Task: estimate the PBE+U result for Rb2Ni3PbF12 in R-3m.
Answer: volume 16.8 Å³/atom

Task: estimate the PBE result for SnFCl in P4/nmm.
Answer: volume 20.3 Å³/atom
In experiments on SnFCl (Pnma), the volume is 22.59 Å³/atom (diffraction).

Task: estimate the WC result for CsCl-type YZn (remark: doubtful: the average over energy may be far from the value at the Fermi level itself, and can even change the other way).
Answer: density of states within about 0.2 eV of the Fermi level 1.136 states/eV per atom

Task: estimate the r²SCAN result for β-germanium nitride in P63/m (-1.6% uniaxial strain along [0001]).
Answer: volume 12.2 Å³/atom

Q: What does GW (G0W0 from PBEsol) give for anatase titanium dioxide in I41/amd (+2.4% biaxial strain in the (001) plane)?
A: The calculated smallest direct gap is 3.804 eV.
Experiment gives unstrained TiO2 (anatase, I41/amd) a smallest direct gap of 3.5 eV.

Q: What does PBEsol give for double perovskite Ba2ScNbO6 (+1.6% biaxial strain in the (001) plane)?
A: The volume is 14.1 Å³/atom.

Task: estimate the PBE result for TaNb2CO2 in Cm.
Answer: mean distance from the O site to its 6 nearest neighbours 2.293 Å

Q: What does RPBE give for BaSrZrSnO6 in F-43m (+1.2% biaxial strain in the (001) plane)?
A: The calculated smallest direct gap is 4.129 eV.

Task: estimate the PBEsol result for hexagonal lanthanum oxide (+1.5% biaxial strain in the (0001) plane) (remark: without LO-TO splitting).
Answer: top optical phonon 436 cm-1
Experimentally, unstrained La2O3 (P-3m1) has a highest zone-centre phonon of 408 cm⁻¹ (single crystal, Raman spectroscopy).

Task: estimate the PBEsol result for Ta2Nb2ZrMoN6 in P-6.
Answer: density of states within about 0.4 eV of the Fermi level 0.137 states/eV per atom

Task: estimate the PBE result for rutile-type zirconia.
Answer: lowest optical phonon at the zone centre (negative if imaginary) 116.2 cm⁻¹

Q: What does MACE-MPA-0 (machine-learned potential) give for CrTiCN in Pm?
A: The energy of formation is -0.78 eV/atom.

Task: estimate the PET-MAD-S 1.6 (machine-learned potential) result for Mg10TlIn in C2 (-2.4% biaxial strain in the (001) plane).
Answer: volume 22.1 Å³/atom

Task: estimate the PBE+D3 result for magnesite (magnesium carbonate) in R-3c.
Answer: volume 9.7 Å³/atom
Experimentally, it has a volume of 9.32 Å³/atom (diffraction).

Task: estimate the PBEsol result for cubic cobalt(II,III) oxide (-0.75% biaxial strain in the (111) plane) (remark: not the ground state).
Answer: largest spin moment on one atom 2.270 μB, energy relative to the unstrained cell 1.248 meV/atom and mean in-plane stress, positive in tension -2.712 GPa
Experimentally, unstrained Co3O4 (normal spinel, Fd-3m) has an ordered moment of 3.02 μB (for Co).

Q: What does PBE give for ordered CdS0.5Te0.5 in Cm?
A: The energy of formation is -0.51 eV/atom.

Q: What does HSE06@PBE give for ordered Sn0.25Ge0.75Se in Pm (+1.5% biaxial strain in the (001) plane) (remark: doubtful: the step to a band edge, which was taken from another method's bands, may not hold here)?
A: The calculated band gap is 1.22 eV.

Q: What does r²SCAN give for GaAlNP in P3m1?
A: The energy of formation is -0.63 eV/atom.

Task: estimate the r²SCAN result for a two-dimensional (2D) nanosheet of InGe2SbS5 (+2.4% biaxial strain in its plane) (remark: doubtful).
Answer: hole mass (harmonic mean over directions) 0.814 m_e

Task: estimate the LAK result for NaLiTe in Pnma (remark: doubtful: it includes the strain energy of another functional's geometry).
Answer: energy of formation -1.07 eV/atom

Task: estimate the RPBE result for ZrNbSi2 in Pmmm.
Answer: volume 17.3 Å³/atom

Task: estimate the rev-vdW-DF2 result for Ge4SSe2Te in Pm (+2.4% uniaxial strain along [100]) (remark: doubtful: the k-points may have missed a band edge, or a crossing of bands).
Answer: calculated band gap 0.72 eV

Q: What does PBE+D3(BJ) give for Al3B3N4P2 in Amm2?
A: The energy of formation is -0.49 eV/atom.

Q: What does PBEsol give for Hf6TaC4N3 in R3m?
A: The energy of formation is -1.33 eV/atom.